Calculated properties

Mg4SnSiO8 [F-43m, cubic] by rigid-ion Morse (force field) -> aggregate compressional wave velocity VP 7.430 km s⁻¹, polycrystalline transverse sound velocity 3.749 km s⁻¹, θD from elastic constants 566.7 K
BaAg2GeS4 [I-42m, tetragonal], +1% biaxial strain in the (001) plane by PBE -> atomic volume 24.8 Å^3/atom; vs observed: unstrained BaAg2GeS4 (I-42m): volume = 23.36 Å³/atom (diffraction)